Simulation summary

## Bi5SbS6 [P3m1]
PBE+D3(BJ) results
density: 7.163 g cm⁻³
mean NN distance: 2.814 Å
unit-cell edge length a: 4.072 Å
lattice constant c: 21.94 Å
mean first-shell distance at the S site: 2.842 Å

## Cu [Fm-3m]
PBE results
density: 8.909 g cm⁻³
mean NN distance: 2.559 Å
unit-cell edge length a: 3.618 Å
mean bond length between the Cu site and its 12 nearest neighbours: 2.559 Å
experiment: density 8.9 g/cm³ (fcc, 298 K), a = 3.615 Å (fcc)

## KLaHf2O6 [Fm-3m], at 8 GPa
PBEsol results
density: 8.001 g cm⁻³
mean NN distance: 2.182 Å
shortest interatomic distance involving Hf: 2.015 Å

## Pb2SSe [P4mm]
rVV10 results
density: 7.523 g cm⁻³
mean NN distance: 2.999 Å
unit-cell edge length a: 4.334 Å
lattice constant c: 6.173 Å
mean bond length between the Pb site and its 3 nearest neighbours: 3.044 Å

## Sn3Ca2BaO9 [P4/mmm]
PBE results
density: 5.785 g cm⁻³
mean NN distance: 2.205 Å
unit-cell edge length a: 4.096 Å
lattice constant c: 12.28 Å
mean bond length between the Ca site and its 12 nearest neighbours: 2.869 Å

## NbSnGe2 [P-4m2]
PBE results
density: 5.262 g cm⁻³
mean NN distance: 2.593 Å
unit-cell edge length a: 4.287 Å
lattice constant c: 6.128 Å
mean bond length between the Nb site and its 4 nearest neighbours: 2.549 Å

## SnCs4TeS3 [Imm2], 33% unlike-species pairs, Cm ordering
PBEsol results
density: 4.032 g cm⁻³
mean NN distance: 2.937 Å
unit-cell edge length a: 9.857 Å
b: 10.26 Å
lattice constant c: 14.24 Å

## AlIn2P2As [P3m1]
PBE results
density: 4.284 g cm⁻³
mean NN distance: 2.499 Å
unit-cell edge length a: 4.153 Å
lattice constant c: 10.21 Å
mean bond length between the As site and its 4 nearest neighbours: 2.619 Å

## PtAgCuNi [Pmmm]
PBE results
density: 12.62 g cm⁻³
mean NN distance: 2.630 Å
unit-cell edge length a: 2.799 Å
b: 4.453 Å
lattice constant c: 4.487 Å
mean bond length between the Ni site and its 12 nearest neighbours: 2.751 Å

## TiZr3Se4Te4 [P3m1]
PBE+D3(BJ) results
density: 6.280 g cm⁻³
mean NN distance: 2.730 Å
unit-cell edge length a: 3.747 Å
lattice constant c: 24.95 Å
mean bond length between the Zr site and its 6 nearest neighbours: 2.746 Å

## Co2Si [Pnma]
PBEsol results
density: 7.885 g cm⁻³
mean NN distance: 2.281 Å
unit-cell edge length a: 4.804 Å
b: 3.671 Å
lattice constant c: 6.971 Å
mean bond length between the Co site and its 13 nearest neighbours: 2.488 Å
experiment: density 7.28 g/cm³ (C37), a = 4.906, b = 3.729, c = 7.09 Å (powder, Guinier X-ray diffraction, on the paper's own axes)

## SnC5 [P3m1]
r2SCAN results
density: 5.704 g cm⁻³
mean NN distance: 1.666 Å
unit-cell edge length a: 2.670 Å
lattice constant c: 8.431 Å
mean bond length between the Sn site and its 4 nearest neighbours: 2.519 Å